rVV10 run on Ga2NCl in P3m1 finished: E_f = -0.42 eV/atom
PBE run on alpha-lithium oxide, +3.6% biaxial strain parallel to (001), zero out-of-plane strain finished: lowest Γ-point phonon frequency excluding acoustic modes (imaginary reported as negative) = 373.9 cm-1, direction-averaged optical dielectric constant = 2.950, isotropically averaged refractive index n(λ → ∞) = 1.718, birefringence Δn (ne − no) = 0.006 [measured: unstrained Li2O (Fm-3m): electronic permittivity 2.68 (infrared reflectivity); unstrained Li2O (cubic, Fm-3m): refractive index 1.644 (at 589 nm, 298 K)]
AM05 run on barium aluminum niobate (Ba2AlNbO6) in Fm-3m finished: direction-averaged hole mass mh (harmonic mean) = 1.146 m0, Hill shear modulus = 112.0 GPa, modulus of elasticity (Hill average) = 277.2 GPa, Poisson's ratio νH in the Hill approximation = 0.237, vL (polycrystal) = 7.095 km s⁻¹
r²SCAN+D3(BJ) run on ordered Hf0.75Zr0.25Se2 in C2/m, under biaxial strain of +2% in the (100) plane finished: mean atomic volume = 26.0 Å³ per atom
PBE+D4 run on LiHgB2C2 in P-3m1 finished: DOS near EF (about ±0.2 eV) = 0.236 states/eV per atom
PBE run on zinc-blende gallium antimonide in F-43m finished: mean atomic volume = 30.0 Å³ per atom
MS2 run on Sr2HfRuO6 in P4/mmm, external pressure of 10 GPa finished: mean atomic volume = 12.3 Å³ per atom
PBE run on ScBiAl2O6 in R3 finished: E_f = -2.59 eV/atom
PBEsol run on Co3Cu2 in P-3m1, under uniaxial strain of +3.6% in the [0001] direction finished: mean atomic volume = 11.0 Å³ per atom
SevenNet-0 (machine-learned potential) run on thallium bismuth telluride (TlBiTe2) in R-3m finished: E_f = -0.34 eV/atom
PET-OMat-S (machine-learned potential) run on TiNbCo4Al2 in P4/mmm finished: mean atomic volume = 12.9 Å³ per atom
PBEsol run on B2 AlRu (remark: without LO-TO splitting) finished: highest optical phonon frequency at Γ = 323 cm-1
PBE run on TiNb3Al2C2 in P-3m1, +2% biaxial strain in the (0001) plane finished: DOS near EF (about ±0.4 eV) = 0.410 states/eV per atom, E_strained − E_unstrained = 10.95 meV atom⁻¹, mean in-plane stress σ∥ (positive = tensile) = 6.031 GPa
PET-OMat-S (machine-learned potential) run on CsCl-type SiRu in Pm-3m, on the lattice of AlRu (remark: without LO-TO splitting) finished: highest optical phonon frequency at Γ = 168 cm-1
PBE run on PbGeSi14 in P-42m finished: Hill shear modulus = 54.15 GPa, modulus of elasticity (Hill average) = 132.3 GPa, elastic stiffness constant C11 = 133.5 GPa, elastic stiffness constant C12 = 51.59 GPa, elastic stiffness constant C13 = 51.64 GPa, elastic stiffness constant C33 = 136.0 GPa
PBE run on AsTaO4 in Pnna finished: mean atomic volume = 13.8 Å³ per atom
PET-MAD-S 1.6 (machine-learned potential) run on TaNbO5 in Pmn21, under uniaxial strain of +1% in the [001] direction finished: E_strained − E_unstrained = 0.953 meV atom⁻¹, applied uniaxial stress (σ > 0 for tension) = 2.137 GPa
r²SCAN run on zinc-blende Si0.5Ge0.5 in F-43m, +5.4% [110]/[001] shear strain finished: E_strained − E_unstrained = 14.93 meV atom⁻¹, shear stress τ = 4.153 GPa
PBEsol run on Pt2BeSi in Fm-3m finished: DOS near EF (about ±0.2 eV) = 0.446 states/eV per atom, average band velocity magnitude at EF = 7.371 10⁵ m/s
PET-MAD-S 1.6 (machine-learned potential) run on wurtzite GaP in P63mc, +1.5% biaxial strain in the (11-20) plane finished: lowest Γ-point phonon frequency excluding acoustic modes (imaginary reported as negative) = 84.17 cm-1
PBEsol run on Fe3Co4Pt in Cmmm, under uniaxial strain of -1.2% in the [001] direction finished: magnetization M = 1.88 Bohr magnetons per atom
revPBE run on ordered Si0.5Ge0.5O2 in I41md, under uniaxial strain of -2% in the [001] direction finished: computed lowest direct band-gap energy E_dir = 3.122 eV
PET-OMat-S (machine-learned potential) run on silicon-II finished: mean atomic volume = 15.3 Å³ per atom [measured: Si (Fd-3m): volume 20.02 Å³/atom (298 K, diffraction)]
LDA run on ordered Sn0.5Ge0.5S in P21/m (remark: doubtful) finished: electron band mass = 0.23 m0
PBE+U run on BaTi2Cr2O9 in Pmmn finished: mean atomic volume = 12.4 Å³ per atom
SevenNet-l3i5 (machine-learned potential) run on La2PbSnO6 in R-3 finished: elastic stiffness constant C44 = 33.20 GPa, Poisson's ratio νH in the Hill approximation = 0.313, vL (polycrystal) = 4.465 km s⁻¹, polycrystalline shear wave velocity = 2.328 km s⁻¹, θD^el = 303.9 K
LDA run on 4H-silicon carbide in P63mc, under biaxial strain of -1.2% in the (0001) plane finished: direction-averaged hole mass mh (harmonic mean) = 0.759 m0, E_strained − E_unstrained = 5.920 meV atom⁻¹, mean in-plane stress σ∥ (positive = tensile) = -7.843 GPa [measured: unstrained SiC (4H, P63mc): hole mass 1 m_e (density-of-states)]
PET-MAD-S 1.6 (machine-learned potential) run on Zr2NbN3 in P-3m1, under biaxial strain of -1% in the (0001) plane finished: mean atomic volume = 11.6 Å³ per atom
r²SCAN run on IrFe3 in Cmmm, external pressure of 4 GPa finished: a-axis lattice constant = 2.842 Å, b-axis length = 4.330 Å, cell length c = 8.213 Å, ρ_calc = 11.82 g/cc, mean NN distance = 2.462 Å, mean Fe-site bond distance (CN = 14) = 2.700 Å
PET-MAD-S 1.6 (machine-learned potential) run on ordered InTe0.5S0.5 in R-3m finished: mean atomic volume = 26.3 Å³ per atom
PBE run on ordered Ba0.5Sr0.5MnO3 in P-6m2, AFM stacking of FM (0001) layers finished: largest atomic spin magnetic moment = 2.245 μ_B, total energy relative to the ferromagnetically initialized calculation = -257.6 meV per Mn atom
PET-OMAD-S (machine-learned potential) run on MoO3, sheet, +3% biaxial strain in its plane finished: E_strained − E_unstrained = 13.82 meV atom⁻¹, average in-plane stress (tensile positive) = 3.766 N/m